First-principles data

compound	symmetry	system	expt.	method	remark	result
MnCo2Zn	Fm-3m, cubic	-	-	DFT (r2SCAN)	-	D_calc 8.375 g cm⁻³; mean nearest-neighbour distance 2.485 Å; cell parameter a 5.738 Å; average of the 8 shortest interatomic distances from the Zn site 2.485 Å
Sb2Al3PAs4	Imm2, orthorhombic	-	-	LAK	-	mean density of states in a window of roughly ±0.2 eV centred on EF 0.326 states/eV per atom
C3H8ClNO4	P21/c, monoclinic	P = 1 GPa	-	r2SCAN+D3(BJ)	-	computed smallest direct gap 7.139 eV
Ba2VO3H	Immm, orthorhombic	-	-	DFT (r2SCAN)	-	mean atomic volume 15 Å3/atom
As2O5	P63/mmc, hexagonal	-	-	HSE06+D3	-	computed smallest direct gap 3.213 eV; hole conductivity effective mass (directional harmonic mean) 1.787 m_0
CoPtPd2	Pmm2, orthorhombic	-	-	EAM (force field)	-	wavenumber of the lowest-lying optical phonon at the Brillouin zone centre (negative if imaginary) 85.22 cm-1
Hg3Zn3SSe5	P3m1, trigonal	+3.6% (0001) biaxial strain, out-of-plane dimension fixed	-	GAM	-	strain energy Es 17.81 meV/atom; half-trace of the in-plane stress tensor (compression negative) 2.760 GPa
Mo4ZrN4	I4/m, tetragonal	-	-	PET-OMat-S (machine-learned potential)	-	formation energy from the elements -0.5 eV per atom
PbCO3	Pmmn, orthorhombic	P = 8 GPa	-	rev-vdW-DF2	doubtful: two programs disagree under rev-vdW-DF2	average electron effective mass 1.28 m_0
AuBe5-type UNi5	-	+2% equibiaxial strain in (001)	-	DFT (PBEsol)	-	strain energy Es 8.410 meV/atom; half-trace of the in-plane stress tensor (compression negative) 5.336 GPa
Fe6GaSi	P-6m2, hexagonal	-	-	MS2	doubtful: it includes the strain energy of another functional's geometry	formation energy from the elements -0.2 eV per atom
TaZr2C2	P63/mmc, hexagonal	-	-	DFT-LDA	-	computed electronic band gap 0.0 eV
ScAgOSe	P4/nmm, tetragonal	-	-	DFT (r2SCAN)	-	mean atomic volume 17 Å3/atom
C14H8N2Se3	Pca21, orthorhombic	-	-	MS0	-	average electron effective mass 2.95 m_0
NaCrSe2	P-3m1, trigonal	P = 4.5 GPa	NaCrSe2 (R-3m) at ambient pressure: volume 20.50 Å³/atom (300 K, diffraction)	optPBE-vdW	-	mean atomic volume 20 Å3/atom
Mg3Hg2S4Te	Imm2	-	-	PET-OMat-S (machine-learned potential)	-	wavenumber of the lowest-lying optical phonon at the Brillouin zone centre (negative if imaginary) 22.15 cm-1
VHf2SSe5	Cm, monoclinic	-	-	rev-vdW-DF2	-	mean atomic volume 23 Å3/atom
ScZnBi	I4/mmm	-	-	r2SCAN-L	-	formation energy from the elements -0.3 eV per atom
Ga5Al3Se5S3	P3m1, trigonal	[1-100] axis strained uniaxially by +1.5%	-	PBE0	-	computed electronic band gap 2.5 eV
C18H4F4N4Se4	P-1, triclinic	lattice fixed to that of C18H4F4N4S4	-	rVV10	-	average electron effective mass 1.93 m_0
AuBiAs	P213, cubic	-	-	DFT (PBEsol)	-	mean atomic volume 23 Å3/atom
NbAuGa	P63/mmc, hexagonal	-	-	SCAN	-	formation energy from the elements -0.3 eV per atom
WMo2CrC4	Pmm2, orthorhombic	Pmm2 ordering, 67% unlike pairs	-	SevenNet-l3i5 (machine-learned potential)	-	mean atomic volume 10 Å3/atom
Zn4GeSb3	Pm-3m, cubic	lattice fixed to that of Au4GeSb3	-	MN12-SX	-	mean density of states in a window of roughly ±0.2 eV centred on EF 0.399 states/eV per atom
Na3GaI4	I4/mmm, tetragonal	[110] axis strained uniaxially by +1.5%	-	DFT (r2SCAN)	-	mean atomic volume 34 Å3/atom
Ta6FeC3S6	C2/m	-	-	DFT (PBEsol)	-	mean density of states in a window of roughly ±0.4 eV centred on EF 0.346 states/eV per atom
Te2SeSO8	Cm	-1.6% uniaxial strain along [100]	-	hybrid DFT (HSE06)	-	longest center-to-vertex distance in the O coordination polyhedron 2.033 Å; average lateral strain 0.094 %
C22H15I2O6P	P1, triclinic	-	-	DD-RSH-CAM	-	computed smallest direct gap 5.194 eV
HSbS2	C2/m, monoclinic	-	-	r2SCAN+D3(BJ)	doubtful	hole conductivity effective mass (directional harmonic mean) 0.763 m_0
Y3Ni4Si4	Immm, orthorhombic	-	-	r2SCAN+rVV10	-	mean atomic volume 16 Å3/atom
Ac2HfN2O2	I4/mmm, tetragonal	-	-	mBEEF	-	computed electronic band gap 1.5 eV
MoVSi	Pnma, orthorhombic	-	-	DFT (r2SCAN)	-	mean density of states in a window of roughly ±0.4 eV centred on EF 0.634 states/eV per atom